Simulation summary

Compound, Space group, Case, measured, Theory, Remark, Result
cubic lanthanum oxide (La4O), "Pm-3m, No. 221", -, -, DFT (PBEsol), -, phonon-limited resistivity at 300 K 40 μΩ cm
low-pressure Mg3BN3, -, -0.8% biaxial strain in the (10-10) plane, -, PET-OMat-S (machine-learned potential), -, "energy relative to the unstrained cell 0.802 meV/atom; mean in-plane stress, positive in tension -1.341 GPa"
monoclinic Si3C2, "Cm, No. 8", +0.8% biaxial strain in the (001) plane, -, DFT (r2SCAN), -, calculated band gap 0.0 eV
Nb3Ru, Fm-3m, -, -, DFT (PBEsol), -, volume 16 Å³/atom
tetragonal calcium nickel silver silicide (CaNiAgSi2), "I-4m2, No. 119", -, -, hybrid DFT (HSE06), without LO-TO splitting, highest zone-center phonon frequency 386 cm-1
rhombohedral intermetallic Zr2Ir3Ga2, "R-3m, No. 166", -, -, DFT (PBEsol), doubtful: the cell is unstable against strain in DFT, elastic constant C11 263.6 GPa; elastic constant C12 167.7 GPa; elastic constant C13 124.0 GPa; elastic constant C33 286.2 GPa; elastic constant C44 -2.99 GPa
orthorhombic calcium copper oxide (Ca2CuO3), "Immm, No. 71", -, volume 12.56 Å³/atom (diffraction), PET-MAD-S 1.6 (machine-learned potential), -, volume 12 Å³/atom
AgSc2AsSe2, I-4m2, -, -, PET-OMat-S (machine-learned potential), -, shear modulus (Hill average) 6.23 GPa; Young's modulus (Hill average) 17.93 GPa; elastic constant C11 63.21 GPa; elastic constant C12 41.38 GPa; elastic constant C13 45.23 GPa; elastic constant C33 49.82 GPa
orthorhombic Al3InP2As2, "Amm2, No. 38", +3.6% uniaxial strain along [100], -, DFT (r2SCAN), -, lowest optical phonon at the zone centre (negative if imaginary) 61.60 cm⁻¹; mean lattice thermal conductivity at 300 K 27.60 W/(m K); mean lattice thermal conductivity at 300 K with a single isotope of each element 27.65 W/(m K)
trigonal Ta2Si3C5, "P3m1, No. 156", -0.75% uniaxial strain along [0001], -, SevenNet-l3i5 (machine-learned potential), -, "energy relative to the unstrained cell 0.642 meV/atom; uniaxial stress, positive in tension -2.299 GPa"
FrRb2Ag3P2, R-3m, -, -, LAK, -, volume 31 Å³/atom
tetragonal strontium selenide (SrSe3), "P-42_1m, No. 113", on the lattice of SrS3, -, GW (G0W0@HSE06), -, calculated smallest direct gap 2.441 eV